Q: What does DFT-r2SCAN give for LuFe4Ge2 (Pnnm)?
A: The bulk modulus is 126 GPa.
In the lab, LuFe4Ge2 (ZrFe4Si2-type, P42/mnm) shows a bulk modulus of 160 GPa (high-pressure powder x-ray diffraction).

Q: What does r²SCAN+rVV10 give for the Au(001)/B-type pentoxide-type Nb2O5(100) interface?
A: The spacing is 2.39 Å.

Task: estimate the r²SCAN+rVV10 result for the CaAg(010) (Cmcm)/Ca(111) (Fm-3m) interface.
Answer: work of separation 0.933 J/m², shortest distance across 3.40 Å and contact potential -0.265 eV

Q: What does HSE06 + SOC give for In0.5625Al0.4375P/Al0.375Ga0.625As on In0.4375Ga0.5625P(001)?
A: The electron barrier from the first layer into the second is 0.111 eV, the hole barrier from the first layer into the second is -0.486 eV, the theoretical first layer's gap is 2.20 eV and the theoretical second layer's gap is 1.83 eV.

Q: What does HSE06 + SOC give for In0.875Al0.125P0.75Sb0.25/InAs on InAs(001)?
A: The electron barrier from the first layer into the second is -0.553 eV, the hole barrier from the first layer into the second is 0.0519 eV, the theoretical first layer's gap is 0.801 eV and the theoretical second layer's gap is 0.300 eV.

Task: estimate the r²SCAN+rVV10 result for the MgTi2O5(001) (Cmcm)/Si(100) (Fd-3m) interface.
Answer: shortest distance across 1.62 Å

Q: What does DFT-r2SCAN give for the AgPt/amorphous Al2O3 interface (remark: a learned potential made the glass; this method failed a lab check: effective work function on HfO₂)?
A: The effective work function is 4.36 eV.

Task: estimate the HSE06 + SOC result for an In0.5Al0.4375Ga0.0625As/InP heterostructure (substrate: InP(001)).
Answer: electron barrier from the first layer into the second -0.130 eV, hole barrier from the first layer into the second 0.211 eV, theoretical first layer's gap 1.30 eV and theoretical second layer's gap 1.38 eV

Task: estimate the r²SCAN+rVV10 with HSE06 band edges result for CuAlS2(110) (I-42d)/BN(110) (F-43m).
Answer: valence offset (film less substrate) 1.40 eV and conduction offset (film less substrate) -1.25 eV

Task: estimate the r²SCAN+rVV10 result for Im-3m Ta(100) on P4/nmm Ta2Se(001).
Answer: work of separation 2.25 J/m², shortest distance across 2.60 Å and contact potential 0.0977 eV

Q: What does r²SCAN+rVV10 give for the RbHoSe2(10-11) (R-3m)/CuGaSe2(110) (I-42d) interface?
A: The work of separation is 0.333 J/m², the shortest distance across is 2.42 Å and the interface dipole is -1.47 eV.

Q: What does r²SCAN+rVV10 give for Pnma Ca2Sn(100) on Fm-3m BaTe(100)?
A: The work of separation is 0.875 J/m², the shortest distance across is 2.98 Å and the interface dipole is -0.451 eV.

Q: What does r²SCAN+rVV10 give for P63/mmc C(0001) on P63/mmc Co(0001)?
A: The work of separation is 0.532 J/m², the shortest distance across is 2.27 Å and the contact potential is -0.744 eV.

Q: What does r²SCAN+rVV10 give for the Au(111) (Fm-3m)/RbLuO2(10-14) (R-3m) interface, coincidence cell 2?
A: The shortest distance across is 2.31 Å and the interface dipole is 2.58 eV.

Q: What does r²SCAN+rVV10 with HSE06 band edges give for MoS2(0001) (R3m)/MgF2(101) (P42/mnm)?
A: The valence offset (film less substrate) is 4.91 eV and the conduction offset (film less substrate) is -3.31 eV.

Task: estimate the r²SCAN+rVV10 with HSE06 band edges result for HfSiS(001) (P4/nmm)/RbCl(100) (Fm-3m), coincidence cell 2 (remark: this method failed a lab check: a barrier's change between two metals on one substrate).
Answer: electron barrier 3.88 eV and hole barrier 2.41 eV

Q: What does r²SCAN+rVV10 give for the Ag(001)/ZrO2(111) (baddeleyite type) interface?
A: The spacing is 2.04 Å.

Q: What does r²SCAN+rVV10 give for the W(110)/zircon-type YVO4(110) interface (remark: this method failed a lab check: a work of adhesion's change between two substrates)?
A: The work of separation is 1.69 J/m², the work of adhesion (at most twice the metal's surface energy) is 1.69 J/m² and the contact angle is 125 degrees.

Q: What does r²SCAN+rVV10 give for the SrZn2P2(0001) (P-3m1)/Al2O3(0001) (R-3c) interface?
A: The work of separation is 1.12 J/m², the shortest distance across is 2.03 Å and the interface dipole is 0.219 eV.

Task: estimate the DFT-r2SCAN result for hexagonal gallium arsenate (P6222, hexagonal).
Answer: formation energy -1.57 eV per atom
Experiment gives GaAsO4 (P3121) a formation enthalpy of -240.6 kcal/mol (298 K).

Q: What does r²SCAN+rVV10 with HSE06 band edges give for WTeSe on GaS (remark: this method failed a lab check: barrier for holes)?
A: The hole barrier from the lower sheet into the upper is -1.43 eV.

Task: estimate the r²SCAN+rVV10 with HSE06 band edges result for a bilayer with Cu2WS4 on top of WSeS.
Answer: electron barrier from the lower sheet into the upper 0.154 eV

Task: estimate the r²SCAN+rVV10 with HSE06 band edges result for RbTbSe2(10-14) (R-3m)/MnTe(10-12) (P63/mmc) (remark: 4f levels left out).
Answer: valence offset (film less substrate) -1.41 eV and conduction offset (film less substrate) 0.0632 eV

Q: What does r²SCAN+rVV10 with HSE06 band edges give for Lu2SiO5(20-1) (C2/c)/ThSe2(101) (Pnma)?
A: The valence offset (film less substrate) is -2.01 eV and the conduction offset (film less substrate) is 3.45 eV.

Task: estimate the r²SCAN+rVV10 with HSE06 band edges result for P42/mnm GeO2(110) on C2/m AlWO4(20-1).
Answer: valence offset (film less substrate) -0.906 eV and conduction offset (film less substrate) 0.513 eV

Q: What does r²SCAN+rVV10 give for the Ag(100) (Fm-3m)/SrZrO3(010) (Pnma) interface (remark: this method failed a lab check: work of separation)?
A: The work of separation is 1.08 J/m².

Q: What does r²SCAN+rVV10 give for the Cu2O(110) (Pn-3m)/BaTiO3(100) (P4mm) interface?
A: The work of separation is 1.68 J/m², the shortest distance across is 1.87 Å and the interface dipole is -0.278 eV.

Task: estimate the r²SCAN+rVV10 result for P-6m2 MoP(10-10) on P-1 Ca2V2O7(101) (remark: this method failed a lab check: work of separation).
Answer: work of separation 0.588 J/m²

Task: estimate the r²SCAN+rVV10 with HSE06 band edges result for Cu2HgGeS4(001) (I-42m)/BaTiO3(100) (Amm2).
Answer: valence offset (film less substrate) 1.67 eV and conduction offset (film less substrate) -0.766 eV

Q: What does r²SCAN+rVV10 give for the Y3Ge4(001) (Cmcm)/SrIn2P2(0001) (P63/mmc) interface?
A: The shortest distance across is 2.68 Å and the interface dipole is -1.14 eV.

Task: estimate the r²SCAN+rVV10 result for the InI(010) (Cmcm)/Si(100) (Fd-3m) interface, coincidence cell 2.
Answer: work of separation 0.694 J/m², shortest distance across 2.60 Å and interface dipole -1.17 eV

Task: estimate the r²SCAN+rVV10 result for the KCl(100) (Fm-3m)/TaON(100) (P21/c) interface.
Answer: work of separation 0.374 J/m², shortest distance across 2.57 Å and interface dipole -1.19 eV